Computed values

compound  symmetry  functional  result  experiment
tetragonal lanthanum chromium oxide La2CrO6  I-42m  DFT-PBE  volume 16.1 Å³/atom  La2CrO6 (C2/c): volume 14.26 Å³/atom (diffraction)
monoclinic sodium niobium oxide Na3NbO4  C2/m  DFT-HSE06  magnetic moment 0.00 μB/atom  -
rhombohedral barium tungsten oxide Ba3WO6  R-3c  DFT-r2SCAN  magnetic moment 0.00 μB/atom  -
tetragonal thallium aluminum fluoride Tl2AlF4  I4/mmm  DFT-r2SCAN  volume 16.8 Å³/atom  -
rhombohedral Cs4Pb9 intermetallic  R32  DFT-HSE06  calculated band gap 0.96 eV  -
UTc2B6  R-3m  DFT-r2SCAN  formation energy -0.43 eV/atom  -
orthorhombic Fe3CoPt intermetallic  Pnma  DFT-PBE  largest atomic moment 2.87 μB; magnetisation 1.92 T; size of the spin polarisation at Fermi level 65 %; lead of parallel spins over the best other order 79 meV per magnetic atom  -
orthorhombic potassium gold oxide K3AuO  Cmcm  DFT-r2SCAN  volume 28.2 Å³/atom  K3AuO (Pm-3m): volume 28.78 Å³/atom (diffraction)